Computed values

cubic BaTiO₃ | GGA-PBEsol | CBM effective mass 0.57 m_0 [measured: BaTiO3 (P4mm): electron mass 6.5 m_e]
BaSrCoNiO5 (Pmmm), at 8 GPa | GGA-PBE | average DOS within approximately ±0.2 eV of the Fermi level 0.733 states/eV per atom | spin polarization ratio near the Fermi energy -86.32 % | highest spin moment of any atom 2.229 μB
Pb3SnO (Pm-3m) | GGA-PBEsol (remark: doubtful) | average DOS within approximately ±0.2 eV of the Fermi level 0.315 states/eV per atom
CdZnSiO4 (Imma) | MACE-MPA-0 (machine-learned potential) | G_VRH 49.41 GPa | Hill Young's modulus EH 134.3 GPa
tetragonal K₂CuBiF₆ (P4/mmm, #123) | GGA-PBE | calculated bandgap 0.00 eV
tetragonal Pb₂ZrTiO₆ (P4/mmm, #123) | WC (remark: doubtful: it includes the strain energy of another functional's geometry) | enthalpy of formation -2.42 eV/atom
SiO2 (I41/amd) | RPBE | lowest q = 0 optical phonon frequency ν_opt (minus sign if imaginary) 330.5 1/cm
SbBP2 (P3m1), on the lattice of AlBP2 | GGA-PBEsol (remark: without LO-TO splitting) | highest Γ-point phonon frequency 655 1/cm
diamond (C), +1.8% shear strain between [110] and [001] | r²SCAN | ΔE vs. the undeformed cell 3.385 meV atom⁻¹ | shear stress σs 10.60 GPa
monoclinic SnSSe (Cm, #8), -2% uniaxial strain along [010] | PBE+D3(BJ) | longest Sn–X distance (X = first-shell neighbor) 2.722 Å
RhCo4Ni2 (R3m), -1.5% biaxial strain in the (0001) plane | GGA-PBE | out-of-plane strain normal to (0001) 0.861 %
marcasite-type RuSb2 (Pnnm) | DFT-LDA | G_VRH 88.48 GPa | Hill Young's modulus EH 218.4 GPa | Voigt-Reuss-Hill Poisson ratio ν_VRH 0.234 | vL (polycrystal) 5.307 km/s | S-wave velocity of the polycrystalline material 3.127 km/s | θD from elastic constants 373.5 K [measured: Debye temperature 359 K (single crystal, calorimetric, specific heat)]
orthorhombic GeSbSe (Pnna, #52) | PET-OMAD-S+D3(BJ) (machine-learned potential) | cell volume per atom 26.6 Å3/atom
hexagonal K₂Hg₂BiSb (P6̄m2, #187) | MACE-MPA-0+D3(BJ) (machine-learned potential) (remark: doubtful: it relaxed to a cell whose proportions differ from the given one's by over 8%) | incompressibility 25 GPa
tetragonal SrAgNiAs₂ (I4̄m2, #119) | GGA-PBE | cell volume per atom 20.5 Å3/atom
rhombohedral SnSc₂Te₄ (R3̄m, #166) | DFT-LDA | lowest q = 0 optical phonon frequency ν_opt (minus sign if imaginary) 43.55 1/cm
half-Heusler ScPdSb (F4̄3m, #216), +2.25% biaxial strain in the (110) plane, other dimensions held | GGA-PBE | calculated bandgap 0.20 eV [measured: unstrained ScPdSb (F-43m): band gap 0.23 eV]
tetragonal HfZr₂TiS₈ (P4̄m2, #115) | PBEsol+U | CBM effective mass 0.56 m_0
In2GeSiO7 (Cm), +1.5% biaxial strain in the (001) plane | GGA-PBE (remark: doubtful) | hole eff. mass (directional harmonic avg.) 1.578 m_0
orthorhombic GaAl₅As₆ (Pmm2, #25), +3% biaxial strain in the (001) plane | GFN1-xTB (tight binding) | cell volume per atom 22.5 Å3/atom
rhombohedral RbLuPI (R3m, #160), at 4 GPa | r²SCAN | CBM effective mass 0.69 m_0
BAlN2 (P3m1) | GGA-PBEsol (remark: without LO-TO splitting) | highest Γ-point phonon frequency 1140 1/cm
BN (F-43m), -2.4% uniaxial strain along [110] | HSE | calculated bandgap 5.70 eV [measured: unstrained BN (zincblende, F-43m): band gap 6.4 eV (300 K)]
2H-WSe₂ (P6₃/mmc, #194), -1% uniaxial strain along [1-100] | GFN1-xTB (tight binding) | calculated bandgap 1.35 eV [measured: unstrained WSe2 (P63/mmc): band gap 1.35 eV (295 K, optical absorption and photoresponse)]
rhombohedral Zn₂Ge₂N₃Cl₃ (R3, #146) | PBEsol+D3 (remark: doubtful: it includes the strain energy of another functional's geometry) | enthalpy of formation -0.48 eV/atom
cubic Cs₂SnI₆ (Fm3̄m, #225), -3% biaxial strain in the (001) plane, other dimensions held | HSE06+D3(BJ) | calculated lowest direct band-gap energy E_dir 0.417 eV
hexagonal MoReS₄ (P6̄m2, #187), at 3 GPa | rev-vdW-DF2 | cell volume per atom 16.7 Å3/atom
rhombohedral AlB₂N₃ (R32, #155), at 2 GPa | HSE | calculated lowest direct band-gap energy E_dir 3.368 eV
monoclinic HfSi₅N₈ (Pm, #6) | GGA-PBEsol (remark: doubtful: it includes the strain energy of another functional's geometry) | enthalpy of formation -1.20 eV/atom
Ti3PtS8 (R-3m) | GGA-PBE | incompressibility 43 GPa
hexagonal AlN (P6₃/mmc, #194) | PBE+D3(BJ) | incompressibility 248 GPa [measured: AlN (P63mc): bulk modulus 201 GPa]
RuCo3Cu2 (Pmmm) | MS2 (remark: doubtful: it includes the strain energy of another functional's geometry) | enthalpy of formation 0.17 eV/atom